LDA gives AsGa (uniaxial [110] strain of -1.2%) a volume of 22 Å3/atom. Measurements on unstrained AsGa (F-43m) find a volume of 22.59 Å³/atom (diffraction).
r2SCAN gives CaC2-type C2Y (uniaxial [001] strain of -3%) a calculated bandgap of 0.0 eV. In experiments on unstrained C2Y (CaC2 type (C11a), body-centred tetragonal, I4/mmm), the band gap is 0 eV (a metal, no gap).